First-principles data

At the PBEsol level, BaCaRuGaO6 (space group F-43m) (remark: not the ground state) shows a largest spin moment on one atom of 1.551 μB. When Cu (fcc, Fm-3m) is measured, the Debye temperature is 315 K. At the LDA level, hcp Cu shows an elastic Debye temperature of 401.3 K. According to r²SCAN, In5P4Sb (space group I-4m2) (-0.75% uniaxial strain along [001]) has a mean transverse strain of 0.265 %. According to rev-vdW-DF2, ScPt2Ni (space group I4/mmm) has a formation energy of -0.80 eV per atom. At the HSE06+D3(BJ) level, monoclinic C₄H₈Cl₂N₈Zn (space group P2₁/c, No. 14) (at 1.5 GPa) shows a calculated band gap of 5.83 eV. At the r²SCAN level, Nb10Pb7 (space group P-31m) (-2.4% biaxial strain in the (0001) plane, other dimensions held) shows a density of states within about 0.4 eV of the Fermi level of 0.595 states/eV per atom, an energy relative to the unstrained cell of 23.52 meV/atom and a mean in-plane stress, positive in tension of -7.911 GPa. According to SevenNet-l3i5 (machine-learned potential), AuAg4CuSn4 (space group Pm) (+0.5% biaxial strain in the (100) plane) has an energy relative to the unstrained cell of 0.144 meV/atom and a mean in-plane stress, positive in tension of 0.213 GPa. In experiments on PbSr2O4 (Pbam), the volume is 15.47 Å³/atom (diffraction). At the HSE06 level, tetragonal PbSr₂O₄ (space group I4/mmm, No. 139) shows a volume of 16.1 Å³ per atom. According to r²SCAN, monoclinic ZnCu₂GeSTe₃ (space group Cm, No. 8) has a lattice constant a of 8.229 Å, a lattice constant b of 8.304 Å, a lattice constant c of 7.085 Å, a density of 5.691 g/cm³ and a mean distance to the nearest neighbour of 2.404 Å. According to r²SCAN, rhombohedral Ru₄Hf₃Sb (space group R3̄m, No. 166) (remark: doubtful) has a lattice constant c of 22.41 Å. According to PET-OMAD-S (machine-learned potential), trigonal Sn₆Cu₃Ag₂Pd (space group P3m1, No. 156) (-1% uniaxial strain along [0001]) has a volume of 19.8 Å³ per atom. According to vdW-DF3-opt2, trigonal Ge₃SeTe₂ (space group P3m1, No. 156) has a formation energy of -0.16 eV per atom. According to PET-MAD-S 1.6 (machine-learned potential), trigonal Mg₄S₂SeTe (space group P3m1, No. 156) has a bulk modulus of 48 GPa. According to r²SCAN, tetragonal Au₄Ge (space group I4̄2m, No. 121) (on the lattice of Au4Si) has a density of states within about 0.2 eV of the Fermi level of 0.112 states/eV per atom. At the PBEsol level, hexagonal TaS (space group P6₃/mmc, No. 194) shows an elastic Debye temperature of 401.5 K. According to PBEsol, Rh3Ni7 (space group C2/m) (+2% biaxial strain in the (100) plane) has a longest distance from Rh to its first shell of neighbours of 2.618 Å and a strain normal to the (100) plane of -1.304 %.